Simulation summary

We ran DFT (r2SCAN) on WFeSi (Ama2, orthorhombic) and found that its shear modulus is 154 GPa and its Young's modulus is 390 GPa.

We ran DFT (r2SCAN) on Ba$_{2}$Fe$_{3}$PdGe$_{4}$ (P4$_{2}$/mcm, tetragonal) and found that its density is 6.43 g/cm³, its energy above competing phases is 127 meV/atom, its cohesive energy is 4.11 eV/atom and its states at Fermi level is 0.19 per eV per atom.

When LiV$_{2}$C$_{21}$S$_{4}$ (P1, triclinic) is calculated with DFT (r2SCAN), the volume is 11.4 Å³ per atom.

When B4 magnesium sulfide is calculated with DFT (r2SCAN), the volume is 22.7 Å³ per atom. As measured, MgS (Fm-3m) has a volume of 17.61 Å³/atom (diffraction).

When Ta$_{2}$VN$_{5}$ (C2/m, monoclinic) is calculated with DFT (r2SCAN), the formation energy is -1.10 eV per atom.

When GaRuNbO$_{6}$ (P$\bar{1}$, triclinic) is calculated with DFT (r2SCAN), the formation energy is -2.06 eV per atom.

When LaAl$_{3}$Te$_{6}$ (C2/m, monoclinic) is calculated with r2SCAN+rVV10, the formation energy is -0.78 eV per atom.

We ran DFT (r2SCAN) on InWO (P$\bar{3}$, trigonal) and found that its density is 10.31 g/cm³ and its states at Fermi level is 0.27 per eV per atom.